DFT results

With HSE06 hybrid DFT, we obtain for Ba3PtO4 [Cmm2, no. 35] a computed least direct gap of 1.66 eV and a computed band gap with spin-orbit coupling of 1.52 eV. Calculations on CsSrSb [Pnma, no. 62] with HSE06+D3 yield a computed band gap of 2.20 eV. With HSE06 hybrid DFT, we obtain for corundum-type V2O3 a computed least direct gap of 2.15 eV, a density of 4.95 g/cm³ and an energy above competing phases of 7 meV/atom. In the lab, it shows a density of 4.85 g/cm³. In the lab, V2O3 (C2/c) shows a band gap of 0.6 eV (at an unstated temperature). With r2SCAN meta-GGA, we obtain for Ba2Ir3O9 [P-62c] a density of 7.58 g/cm³ and a cohesive energy of 5.12 eV/atom.